HgZn₃S₂Se₂ (space group Pmm2) | Stillinger-Weber (force field) (remark: without LO-TO splitting) | maximum zone-center phonon frequency (no LO-TO splitting) 445 cm⁻¹
Fe₃Ga₂Si₄ (space group Cmcm) | PET-OMat-S (machine-learned potential) (remark: without LO-TO splitting) | maximum zone-center phonon frequency (no LO-TO splitting) 434 cm⁻¹
Mn4HgO5 (space group I4/m) | SevenNet-0 (machine-learned potential) (remark: without LO-TO splitting) | maximum zone-center phonon frequency (no LO-TO splitting) 519 cm⁻¹
CO₂ (carbon dioxide) (space group P4₂/mnm), external pressure of 4 GPa | rVV10 (remark: without LO-TO splitting) | maximum zone-center phonon frequency (no LO-TO splitting) 2284 cm⁻¹; vs observed: CO2 (alpha-CO2 (cubic), Pa-3): highest zone-centre phonon = 2344 cm⁻¹ (film, 65 K, infrared transmission spectroscopy)
C₄H₄N₈O₂ (space group P2₁/c), external pressure of 4.5 GPa | rVV10 (remark: without LO-TO splitting) | maximum zone-center phonon frequency (no LO-TO splitting) 3245 cm⁻¹
YPo (space group P6₃/mmc) | rev-vdW-DF2 (remark: without LO-TO splitting) | maximum zone-center phonon frequency (no LO-TO splitting) 153 cm⁻¹
Nb₆Cr (space group C2/m) | PET-OMat-S (machine-learned potential) (remark: without LO-TO splitting) | maximum zone-center phonon frequency (no LO-TO splitting) 225 cm⁻¹
ScHfGa (space group P4/nmm) | PET-MAD-S 1.6 (machine-learned potential) (remark: without LO-TO splitting) | maximum zone-center phonon frequency (no LO-TO splitting) 203 cm⁻¹
C₈H₈Br₄ (space group P2₁/c), external pressure of 1 GPa | rVV10 (remark: without LO-TO splitting) | maximum zone-center phonon frequency (no LO-TO splitting) 3037 cm⁻¹
TaW2Al6 (space group C222) | EAM (force field) (remark: without LO-TO splitting) | maximum zone-center phonon frequency (no LO-TO splitting) 302 cm⁻¹
CoNi₇B₄ (space group Cmm2) | DFT-PBEsol (remark: without LO-TO splitting) | maximum zone-center phonon frequency (no LO-TO splitting) 570 cm⁻¹
Ca₃In₄O₉ (space group R32) | SevenNet-l3i5 (machine-learned potential) (remark: without LO-TO splitting) | maximum zone-center phonon frequency (no LO-TO splitting) 605 cm⁻¹